DFT results

When YFe6Ge6 (Cmcm) is measured, the Debye temperature is 486 K (calorimetric, T³ term of the heat capacity).
Q: What does DFT-r2SCAN give for YFe6Ge6 (P6/mmm) (remark: metallic, and in good metals electrons carry most of the heat)?
A: The K/G is 1.55, the compressional wave velocity is 5.56 km s⁻¹, the shear-wave speed cs is 3.27 km s⁻¹, the vm is 3.63 km s⁻¹, the θ_Debye is 445 K and the theoretical minimum κL is 1.1 W/m-K.

Q: What does DFT-r2SCAN give for monoclinic Ir1 La1 Zn11 (C2/m)?
A: The second-order elastic constant C11 is 166 GPa, the second-order elastic constant C12 is 62.7 GPa, the second-order elastic constant C13 is 65.9 GPa, the second-order elastic constant C22 is 171 GPa, the second-order elastic constant C23 is 75.5 GPa and the second-order elastic constant C33 is 151 GPa.